| formula | space group | system | functional | remark | result | observed |
|---|---|---|---|---|---|---|
| USb | R-3m, No. 166 | - | r2SCAN+rVV10 | - | theoretical density 9.64 g/cm³; E_compound − E_competing phases -73 meV atom⁻¹; cohesive energy per atom 5.06 eV atom⁻¹; density of states at the Fermi energy 0.29 per eV per atom | USb (Fm-3m): cohesive energy = 930 kJ/mol, or 4.82 eV per atom (heats of formation); USb (NaCl type, Fm-3m): density = 9.98 g/cm³ |
| LiPbInO4 | Imma, No. 74 | - | DFT-HSE06 | - | calculated energy band gap 2.59 eV | - |
| perovskite NdNiO3 | Pnma, No. 62 | - | DFT-r2SCAN | - | average volume per atom 11.0 A^3/atom | volume = 11.03 Å³/atom (diffraction) |
| cubic perovskite TlNiF3 | Pm-3m, No. 221 | - | DFT-r2SCAN | - | calculated Eg (direct) 2.72 eV | - |
| K4P2O7 | Cm, No. 8 | - | DFT-r2SCAN | - | formation energy per atom -2.40 eV atom⁻¹ | K4P2O7 (phase not stated): formation enthalpy = -3202 kJ/mol |
| W2NiC2 | I4/mmm, No. 139 | NM calculation | DFT-r2SCAN | - | average volume per atom 10.9 A^3/atom | - |
| Tb2SeS3 | Cc | - | DFT-r2SCAN | 4f moments left out | net magnetization 0.00 μ_B/atom | - |
| MnSnI4 | C2/m | - | r2SCAN+U+rVV10 | - | highest magnetic moment on any atom 4.64 Bohr magnetons; magnetic polarization J 0.00 T; ferromagnetic stabilization energy relative to the lowest competing magnetic order -1 meV per magnetic atom | - |
| FeCu | P4/mmm | - | DFT-r2SCAN | - | highest magnetic moment on any atom 2.94 Bohr magnetons; magnetic polarization J 1.43 T; abs(P(EF)) 53 %; ferromagnetic stabilization energy relative to the lowest competing magnetic order 74 meV per magnetic atom | Fe0.5Cu0.5 (alloy, Fm-3m): ordered moment = 2.35 μB (for Fe, low-temperature saturation magnetization); FeCu (alloy, Fm-3m): saturation moment per atom = 1.162 μB (0 K, saturation magnetization) |
| NaPtCd2 | Fm-3m, No. 225 | - | DFT-r2SCAN | - | B0 82 GPa | - |
| EuCu2F8 | I422, No. 97 | - | r2SCAN+rVV10 | - | formation energy per atom -2.50 eV atom⁻¹ | - |
| CrTiNbO6 | P42nm, No. 102 | - | r2SCAN+U | - | highest magnetic moment on any atom 2.41 Bohr magnetons; magnetic polarization J 0.00 T; ferromagnetic stabilization energy relative to the lowest competing magnetic order -3 meV per magnetic atom | - |